{"compound": "Gd-Pd-In compound Gd2Pd6In", "space_group": "P-3m1, No. 164", "system": "uniaxially strained by +1.5% along [0001]", "method": "PBEsol", "spin polarisation near the Fermi level [%]": -3.73, "largest spin moment on one atom [μB]": 6.973, "energy relative to the unstrained cell [meV/atom]": 1.088, "uniaxial stress, positive in tension [GPa]": 1.206}
{"compound": "barium lead gold arsenide BaPbAu2As2", "space_group": "P-3m1, No. 164", "method": "HSE06", "density of states within about 0.2 eV of the Fermi level [states/eV per atom]": 0.096}
{"compound": "Ir-Rh-Fe-Co compound IrRh2Fe3Co2", "space_group": "Fmmm, No. 69", "method": "PBEsol", "formation energy [eV per atom]": 0.03}
{"compound": "C1 Ge1 Si4", "space_group": "Imm2, No. 44", "system": "uniaxially strained by +0.8% along [010]", "method": "PBEsol", "volume [Å³ per atom]": 17.0}
{"compound": "Nb-Os-Sn compound Nb2Os3Sn2", "space_group": "R3m, No. 160", "system": "uniaxially strained by -3% along [0001]", "method": "r2SCAN", "volume [Å³ per atom]": 17.6}
{"compound": "Mo-Mn-Al compound MoMn2Al5", "space_group": "I4/mmm, No. 139", "system": "-4.5% [100] uniaxial strain, lateral dimensions fixed", "method": "PBEsol", "density of states within about 0.2 eV of the Fermi level [states/eV per atom]": 0.544, "spin polarisation near the Fermi level [%]": -5.28, "largest spin moment on one atom [μB]": 1.996, "energy relative to the unstrained cell [meV/atom]": 19.57, "uniaxial stress, positive in tension [GPa]": -10.64}
{"compound": "yttrium cobalt copper sulfide Y4CoCuS2", "space_group": "Amm2, No. 38", "system": "+1.5% (001) biaxial strain", "method": "SevenNet-0 (machine-learned potential)", "volume [Å³ per atom]": 21.5}
{"compound": "Li-Er-Ni-Sn compound LiErNiSn", "space_group": "F-43m, No. 216", "method": "r2SCAN", "net magnetic moment [μB per atom]": 0.75}
{"compound": "Co-Ni-Al compound CoNi5Al", "space_group": "I4mm, No. 107", "method": "PBEsol", "volume [Å³ per atom]": 10.8}
{"compound": "Ru-Co-Sn compound Ru2CoSn", "space_group": "F-43m, No. 216", "method": "WC", "calculated band gap [eV]": 0.00}
{"compound": "titanium molybdenum sulfide TiMo2S8", "space_group": "P-3m1, No. 164", "method": "rev-vdW-DF2", "volume [Å³ per atom]": 23.5}
{"compound": "Ag-Bi compound Ag4Bi", "space_group": "C2/m, No. 12", "method": "PBEsol", "formation energy [eV per atom]": 0.06}
{"compound": "Hf1 Nb1 Sn2 Ta1 Zr1", "space_group": "Ama2, No. 40", "method": "mBEEF", "calculated band gap [eV]": 0.00}
{"compound": "B4 Hf1 N4 Ti7", "space_group": "Cm, No. 8", "method": "r2SCAN", "mean distance from the Ti site to its first shell of neighbours [Å]": 2.178}
{"compound": "Nb5MoSn2", "space_group": "P-4m2", "method": "WC", "remark": "doubtful: it includes the strain energy of another functional's geometry", "formation energy [eV per atom]": -0.18}
{"compound": "molybdenum germanide MoGe2", "space_group": "P6_222, No. 180", "system": "-1.5% (0001) biaxial strain", "method": "r2SCAN", "strain normal to the (0001) plane [%]": 0.983}
{"compound": "PdCu2Te6", "space_group": "P-31m", "system": "+1.5% biaxial strain in the (0001) plane", "method": "HSE06", "density of states within about 0.2 eV of the Fermi level [states/eV per atom]": 0.393}
{"compound": "gold silver phosphide Au2Ag6P", "space_group": "Immm, No. 71", "method": "PBEsol", "bulk modulus [GPa]": 130}
{"compound": "NiTiO3", "space_group": "R3", "method": "SevenNet-0 (machine-learned potential)", "lowest optical phonon at the zone centre (negative if imaginary) [cm⁻¹]": 98.51}
{"compound": "Zr3Co2PdAl3", "space_group": "P-62m", "method": "r2SCAN-L", "density of states within about 0.2 eV of the Fermi level [states/eV per atom]": 0.550}
{"compound": "barium indium oxide BaIn2O4", "space_group": "P2_1/m, No. 11", "system": "-1.6% (100) biaxial strain", "observed": "unstrained BaIn2O4 (monoclinic, P21/c): band gap = 2.8 eV (powder, diffuse reflectance)", "method": "TPSSh", "calculated band gap [eV]": 3.31}
{"compound": "V-Mo-Fe compound V6MoFe", "space_group": "Pm-3, No. 200", "method": "PBEsol", "formation energy [eV per atom]": -0.05}
{"compound": "sodium palladium nickel oxide Na2PdNiO4", "space_group": "P2/m, No. 10", "system": "UUD spin structure", "method": "PBEsol", "density of states within about 0.4 eV of the Fermi level [states/eV per atom]": 0.396, "spin polarisation near the Fermi level [%]": 10.22, "largest spin moment on one atom [μB]": 1.422, "energy relative to the parallel start [meV per Ni atom]": 12.14}
{"compound": "Ti-Ag-Al compound Ti2AgAl3", "space_group": "P6_3/mmc, No. 194", "method": "GAM", "volume [Å³ per atom]": 16.1}